- ZnCN2 in I-42d, (110)-oriented surface, slab thickness = 15.5 Å: EV93 calculated energy band gap 3.48 eV [lab value: bulk ZnCN2 (I-42d): band gap 4.32 eV (indirect gap)]
- InAl2NAs2, (11-20) surface slab, ~8 Å thick, indexed on the ordered crystal's axes: DFT-r2SCAN calculated energy band gap 1.22 eV